Simulation summary

| formula | space group | system | theory | remark | result | measured |
|---|---|---|---|---|---|---|
| lead zirconium titanium oxide Pb$_5$Zr$_3$Ti$_2$O$_{15}$ | R3m, #160 | (0001)-plane biaxial strain: +1.2% | DFT (PBE) | - | mean atomic volume 14 A^3/atom | - |
| ordered W$_{0.25}$Mo$_{0.75}$Ni | P-6m2, #187 | - | DFT (LDA) | doubtful: it includes the strain energy of another functional's geometry | heat of formation 0.2 eV per atom | - |
| Pt4GeSi3 | Pmn21 | +1.2% biaxial strain in the (010) plane | DFT (PBEsol) | - | mean atomic volume 15 A^3/atom | - |
| sodium aluminum hydride NaAlH$_4$ | I4$_1$/a, #88 | (001)-plane biaxial strain: -1.5% | HSE06@PBE | - | calculated bandgap 5.7 eV | - |
| PdNi$_3$ intermetallic | Cmmm, #65 | - | WC | doubtful: it includes the strain energy of another functional's geometry | heat of formation 0.1 eV per atom | - |
| AgPSe$_2$ | C2/m, #12 | - | rSCAN | doubtful: it includes the strain energy of another functional's geometry | heat of formation 0.0 eV per atom | - |
| rhombohedral Bi$_2$Se$_3$ | R-3m, #166 | (0001)-plane biaxial strain: -1% | optB88-vdW | - | mean atomic volume 30 A^3/atom | unstrained Bi2Se3 (R-3m): volume 28.38 Å³/atom (diffraction) |
| CoPd | R-3m | +1.5% biaxial strain in the (10-10) plane | DFT (PBEsol) | - | cell length a 2.633 Å; c 12.87 Å; density ρ 10.52 g cm⁻³; mean NN distance 2.633 Å; min. Co–1NN distance 2.633 Å; maximum distance from Co to its first-shell neighbors 2.687 Å | - |